Computed values

crystal	symmetry	case	expt.	functional	remark	result
B20 manganese silicide	-	-	saturation moment per atom = 0.2 μB (cubic B20, single crystal, SQUID magnetometry)	HSEsol	-	net magnetization 0.5 μB per atom
Ru5Ni	No. 123	fixed Fe5Ni cell	-	r2SCAN meta-GGA	-	density of states within about 0.2 eV of the Fermi energy 0.956 states/eV per atom
MgPtPd2	No. 123	(001) in-plane biaxial strain of +2%	-	optPBE-vdW	without LO-TO splitting	top zone-centre optical mode 247 cm-1
MgPbCdO2ICl	No. 8	-	-	DFT (PBEsol)	doubtful	effective mass of electrons 0.64 m_e
Na2BeGeSe3S	No. 1	-	-	r2SCAN meta-GGA	-	harmonic average of the effective mass of holes over crystal directions 0.566 m_e; highest Γ-point phonon frequency of the simulation cell 525.8 cm-1; ΔE_mix vs. I-4 Na2BeGeSe4 and I-4 Na2BeGeS4 1.02 meV/atom
Sc2NbVO7	No. 8	-	-	PET-OMat-S (machine-learned potential)	-	mean atomic volume 14 Å3/atom
Ca2TaNO3	Cmcm	-	-	r2SCAN meta-GGA	without LO-TO splitting	top zone-centre optical mode 1028 cm-1
HfTiMoCu	No. 99	fixed HfTiMoPd cell	-	r2SCAN meta-GGA	-	softest optical mode frequency at q = 0 (negative if unstable) 97.47 cm-1